Crystal	Symmetry	Case	Method	Remark	Result	expt.
gas-phase dissociative electron attachment e⁻ + ZnEt(OMe) → ZnEt + OCH3⁻	-	-	ωB97M-V//ωB97X-D3(BJ)	not checked against measurements	minimum energy thermochemically required for the reaction at 0 K 2.15 eV	-
Ti-doped orthorhombic Pbcn Hf0.5Zr0.5O2 with 18.8% of cation sites doped	-	unstressed, disorder represented by a single Hf13Zr13Ti6O64 quasirandom cell	r2SCAN+rVV10	not checked against measurements	smallest of the three pseudocubic lattice parameters 4.884 angstrom; second-longest pseudocubic lattice parameter 5.139 angstrom; longest pseudocubic lattice parameter 5.643 angstrom	-
InGaZnO4	P2/m	Sn–vacancy complex (SnIn–VGa), Ga and Zn ordered in rows, charge -1, spin 1/2, on the In site with 6 O at a mean 2.19 Å, about C1 symmetry, nucleus: O with 2 Ga at 1.91 Å and 1 Zn at 1.99 Å, 2.59 Å from the atom with the most spin	DD-PBE0 on HSE06 geometries	-	Fermi contact hyperfine coupling a_iso of ¹⁷O -7.25 MHz; ¹⁷O anisotropic hfi parameter (A∥ − a)/2 -7.17 MHz; ¹⁷O nuclear quadrupole coupling e²Qq/h 4.80 MHz; N↑ − N↓ in the atom's Voronoi cell 0.036 electrons	-
baddeleyite-type HfO2	-	H–O complex (H_{i}–O_{i}), lowest-energy configuration for each charge state	HSE	not checked against measurements	formation energy change ΔE_form at the VBM for defect charge +1 and a -1.5% hydrostatic change in cell volume 60 meV; formation energy change ΔE_form at the VBM for defect charge +1 and a +1.5% hydrostatic change in cell volume -79 meV; strain-induced shift in formation energy under -2% in-plane biaxial strain on (001), q = +1, EF = E_VBM 102 meV; strain-induced shift in formation energy under +2% in-plane biaxial strain on (001), q = +1, EF = E_VBM -104 meV; formation energy relative to the unstrained crystal at -1% strain under [100] uniaxial stress, charge +1, Fermi energy at the valence band edge -26 meV; formation energy relative to the unstrained crystal at +1% strain under [100] uniaxial stress, charge +1, Fermi energy at the valence band edge 22 meV	-
AlClI3 on Al/Co-terminated CoAl(110)	-	-	r2SCAN+rVV10//rev-vdW-DF2	the same calculation in rev-vdW-DF2 missed its lab check; some starts fell apart, so it may be short-lived; the slab's lower magnetic state isn't used	E_f (vs. Al(s), HCl(g), HI(g), H2(g)) -7.31 eV	-
Al–I bond cleavage in Al(N(CH3)2)I2* yielding Al(N(CH3)2)I* and I* on the Al/Sc termination of Al3Sc(111)	-	-	rev-vdW-DF2	-	aluminum-iodine distance in the activated complex (bond being broken) 3.47 angstrom; magnitude of the imaginary frequency at the transition state in the rigid-slab approximation 31 cm⁻¹; total net Bader charge of the adsorbed species in the TS geometry -1.06 e; ΔE_ZPE‡ for the forward reaction -0.01 eV	-
CH3Cl* on mixed Ru/Si-terminated RuSi(110) (CsCl structure)	-	-	detailed balance with unit sticking on rev-vdW-DF2	this method missed its lab check on binding energies	lg(k_des/s⁻¹) at T = 200 °C 10.7; lg(k_des/s⁻¹) at T = 300 °C 11.3; lg(k_des/s⁻¹) at T = 400 °C 11.8	-
bare, unpassivated NiSi(010) (space group No. 62, Pnma setting, b shortest)	-	Si atom (bonded to 2 H and 2 N, and to 2 Ni of the surface) of intact adsorbed SiH2(NMe2)2, θ = 0.89 nm⁻²	r2SCAN+rVV10	the thin slab distorts; the surface is metastable, as it has a lower form	vertical offset Δz from the highest non-H atom of the pre-adsorption surface 2.0 angstrom	-
acetic acid adsorbed on a free monolayer of h-BN	-	undissociated, 0.74 molecules/nm²	r2SCAN+rVV10	-	net QTAIM charge of the adsorbate -0.01 e; ΔE_vac on adsorption -0.07 eV	-
vitreous Si4O5N2	-	one Xe atom	r2SCAN on r2SCAN+rVV10 geometries	not checked against measurements; a learned potential made the glass	median over 5 cells of the minimum solution energy (relative to the free gas, negative if bound) 0.70 eV	-
InGaZnO4 (R3m) with Ti on 11.1% of the Ga sites (1.4×10²¹ cm⁻³)	-	crystal with Ga and Zn in separate layers, periodic array of neutral dopants, at the undoped r2SCAN lattice, no spin-orbit coupling	TASK on r2SCAN geometries	not checked against measurements; dopant states pin the Fermi level, so the carrier count is an estimate	mean energy of the second-lowest Ti d level in the conduction band (above the valence band edge) 4.25 eV; bottom of the second-lowest Ti d level in the conduction band (above the valence band edge) 3.93 eV; top of the second-lowest Ti d level in the conduction band (above the valence band edge) 4.76 eV; filling of the second-lowest Ti d level in the conduction band 1 %; share on Ti of the second-lowest Ti d level in the conduction band 75 %	-
Al2O3/In0.5Ga0.5As(110) interface	-	mean line of the regular O atoms inside the amorphous Al2O3 in a stack	PBEsol ΔSCF on HSE06 geometries	one small model of the interface; the alloy is an ordered stand-in	energy separation between the O 1s core level and the In0.5Ga0.5As VBM, after calibration to one experimental XPS peak 532.57 eV	-
gaseous SiCl3Br⁺	-	doublet, cation of: bromotrichlorosilane	ωB97X-D3(BJ)	-	maximum Hirshfeld Nα − Nβ on one Cl atom 0.30; unpaired spin population on bromine from Hirshfeld analysis 0.69	-
the gas-phase dissociation InMe(NiPr2)⁻ → InMe + NiPr2⁻	-	-	ωB97M-V//ωB97X-D3(BJ)	not checked against measurements	energy of dissociation at 0 K 1.89 eV	-
gaseous CHCl3⁺	-	doublet, cation of: trichloromethane	ωB97X-D3(BJ)	-	net Hirshfeld charge on the C atom 0.07 e; net Hirshfeld charge on the H atom 0.12 e; minimum Hirshfeld charge on a single Cl atom 0.15 e; Hirshfeld charge of the most positive chlorine atom 0.33 e; unpaired spin population on carbon from Hirshfeld analysis 0.02; unpaired spin population on hydrogen from Hirshfeld analysis 0.00	-
the reactant complex of the gas-phase ligand exchange Al(CH3CH(CH3)O)(CH3)2 + SiH3N(CH3)2 → Al(CH3CH(CH3)O)(N(CH3)2)(CH3) + SiH3CH3	-	singlet	r2SCAN-D4//ωB97X-D3(BJ)	not checked against measurements	H_rel (298 K, separated reactants as zero) -107.6 kJ/mol	-
N on O's site in amorphous In-Ga-Zn oxide (In:Ga:Zn = 4:2:3)	-	at an O site originally bonded to Ga at 1.85 Å, Zn at 1.87 Å, In at 2.14 Å, Fermi level at the conduction band minimum, against ½N2 and ½O2	DD-PBE0	a learned potential made the glass; not checked against measurements, and a related check on crystals missed; one site in one model	E_f (q = +1) 5.82 eV; E_f (q = -1) 3.68 eV	-
dissociation of adsorbed CH3CH(CH2)CH3 into adsorbed CH3C(CH2)CH3 and H on the Al/Ni-terminated NiAl(110) surface	-	-	rev-vdW-DF2	not checked against measurements	energy of reaction with all species adsorbed separately -0.07 eV	-
the gas-phase reaction Al(N(CH3)2)2(Me-amd) → AlH(N(CH3)2)(Me-amd) + CH3NCH2	-	Me-amd: N,N'-dimethylacetamidinate	transition-state theory on PBE0-D3(BJ) with Lindemann falloff	the same calculation in ωB97M-V missed its lab check on main-group rates	log10 of the rate constant in s⁻¹ at 300 °C in 100 Pa of N2 -6.3	-
hafnon (HfSiO4)	-	vacancy on the Hf sublattice (VHf), lowest-energy configuration for each charge state	r²SCAN	not checked against measurements	lowest eigenvalue of the elastic dipole tensor in charge state 0 (positive for lattice expansion) -3.3 eV; intermediate eigenvalue of the elastic dipole tensor in charge state 0 (positive for lattice expansion) 7.2 eV; maximum eigenvalue of the elastic dipole tensor Pij for q = 0 (positive = expansive) 9.2 eV	-
amorphous oxide of In and Zn in the atomic ratio 1:3	-	Zn atom (bonded to 4 O; 2.60 Å from the defect) at interstitial H (charge -1; as a hydroxyl; nearest metals Zn at 2.6 Å, In at 2.7 Å, In at 2.8 Å, Zn at 2.9 Å and Zn at 2.9 Å)	r²SCAN	not checked against measurements; a learned potential made the glass; it may ionize in a larger cell; metals trap two of the electrons, and in HSE06 such forms are almost never as stable as charge +1; without the cell's charged background, about 0.2 eV higher per unit of positive charge; with the core hole its sign may differ	Zn 1s binding energy shift in the initial-state approximation, relative to the Zn mean in the pristine film -0.28 eV; initial-state Zn 1s core-level shift (CLS) from the same atom's binding energy in the pristine structure -0.12 eV	-
the gas-phase reaction Si(CH3)3(NHSi(CH3)3) + Si(OH)3(Si(OH)3) → Si(CH3)3(Si(OH)3) + Si(CH3)3(NHSi(OH)3)	-	second reactant: a molecular model of an oxygen vacancy, which is an Si-Si bond; surface modeled: silica	ωB97X-D3(BJ)	-	Si–N bond distance (reacting bond, first reactant) 1.73 angstrom; Mayer bond order (MBO) of the reactive Si–N bond in the first reactant 1.08; first-reactant Hirshfeld net charge on the reacting Si 0.42 e; length of the reacting Si–Si bond in the second reactant 2.32 angstrom; Mayer bond order of the reactive silicon–silicon bond in reactant 2 0.88; Hirshfeld atomic charge of Si at the reaction center in reactant 2 0.42 e	-
clean Rh(111)	-	surface Rh atom (bonded to 9 Rh, and to C of the adsorbate; 0.1 Å above the adsorbate-free surface's top heavy atom) beside the adsorbed product of the step ZnEt2 → ZnEt* + Et*, θ = 1.01 nm⁻²	r2SCAN ΔSCF on r2SCAN+rVV10 geometries	its lab check passed, but had no case like this; the product may have lower forms	Rh 3d5/2 core-electron binding energy (CEBE) from EF on a scale anchored to one measured line 307.10 eV; Rh 3d5/2 binding energy shift relative to the substrate peak -0.12 eV; Rh 3d5/2 XPS shift due to initial-state effects, measured from the substrate's own peak -0.37 eV; screening component of the substrate-referenced rhodium 3d5/2 binding-energy shift 0.25 eV	-
CH3CH* + O* → CH2CH* + OH* step on the (0001) surface of Ru	-	-	r2SCAN+rVV10//rev-vdW-DF2	not checked against measurements	energy of reaction with all species adsorbed separately 0.41 eV	-
otherwise H-passivated 4H-SiC(000-1)	-	reaction H(g) + Cl* → HCl(g) (abstraction by a radical) at a surface C atom, neighbouring C site occupied by H, cell area 0.98 nm²	HSE06-D3(BJ)//r2SCAN+rVV10	r2SCAN+rVV10 missed its lab check on barriers	energy barrier measured from the adsorbed state 0.12 eV; ETS − E(separated reactants) 0.11 eV; reverse barrier height with respect to the products in their adsorbed state 1.10 eV; overall barrier height, largest energy difference between any state and a later, higher one, counting desorption 0.21 eV	-
amorphous 2:1:1 indium-gallium-zinc oxide	-	metal with a share of the trapped electrons at an O vacancy (charge 0)	HSE06 on r2SCAN geometries	such values missed their lab check, which had only other elements; a learned potential made the glass; some sites may ionize in a larger cell; some sites include a lasting rearrangement of the glass	mean magnitude of the ¹¹⁵In quadrupolar coupling constant C_Q over 29 sites where that atom is In 248 MHz; unsigned quadrupolar coupling C_Q of the ¹¹⁵In nucleus, lowest value among 29 sites where the species is In 136 MHz; largest ¹¹⁵In NMR quadrupolar coupling magnitude C_Q among 29 sites where the atom in question is indium 433 MHz; variability (1 SD) in the magnitude of the ¹¹⁵In QCC (C_Q) across 29 In-occupied sites 79 MHz; average absolute ¹¹⁵In quadrupole coupling constant C_Q for the 5 sites where In is bonded to 3 O 287 MHz; average absolute ¹¹⁵In quadrupole coupling constant C_Q for the 16 sites where In is bonded to 4 O 244 MHz	-
L10 PtZn	-	-	rev-vdW-DF2	-	cell volume per atom 14.4 Å3/atom	volume = 14.40 Å³/atom (diffraction)
isolated neutral S–Sc diatomic system	-	lowest-energy state found, zero impact parameter, as a function of c.m. collision energy	scalar-relativistic PBE0	not checked against measurements	r_min at 1 eV 1.616 angstrom; r_min at 3 eV 1.559 angstrom; r_min at 10 eV 1.423 angstrom; r_min at 30 eV 1.206 angstrom; r_min at 100 eV 0.938 angstrom; r_min at 300 eV 0.700 angstrom	-
PtCl2(CO)2/SiH2I2 thermal ALD process for PtSi on Si-terminated PtSi(011) (b < a < c)	-	doses: 10 Pa for 2 s then 100 Pa for 10 s, with 5 s purges	a mean-field microkinetic model on rev-vdW-DF2 (worse than guessing on published processes)	this model missed its lab check; growth from the precursor alone may be false; the model has no sink for the precursor's carbon, so any that stays limits growth; some by-products' volatility is assumed; saturation is unsure, as dense layers rebuild the surface; no growth of PtSi, with solid C favoured; that may be false, as this functional puts deposition too far uphill	net Pt loading per cycle at T = 100 °C 0.00 atoms/nm²; net Si loading per cycle at T = 100 °C 0.00 atoms/nm²	-
NH3* + Cl* → NH2* + HCl* step on the (110) surface of W	-	-	r2SCAN+rVV10//rev-vdW-DF2	the same calculation in rev-vdW-DF2 missed its lab check; only an estimate, as no saddle converged	reaction barrier referenced to the separately adsorbed reactants 1.92 eV	-
reaction Ni(dmap)2* → Ni(CH3N(CH2)CH2CH(CH3)O)(dmap)* + H* on Ni(111)	-	dmap: 1-dimethylamino-2-propoxide	harmonic transition-state theory on RPBE//rev-vdW-DF2	the reactant is unbound in this method, so this means little	log10(k1/s⁻¹), forward step, T = 200 °C 2.1; log10(k1/s⁻¹), forward step, T = 300 °C 4.0; log10(k1/s⁻¹), forward step, T = 400 °C 5.3	-
beta-Si3N4	-	H–H complex (H_{i}–H_{i}), q = 0	r²SCAN	-	3-atom average of the N net atomic charge (Bader) at 2.5 Å from the defect center -2.31 e; 3-atom average of the Si net atomic charge (Bader) at 2.7 Å from the defect center 3.08 e; 6-atom average of the N net atomic charge (Bader) at 2.8 Å from the defect center -2.31 e; 2-atom average of the Si net atomic charge (Bader) at 3.1 Å from the defect center 3.08 e; q_Bader(Si) for one atom 3.9 Å from the defect center 3.08 e	-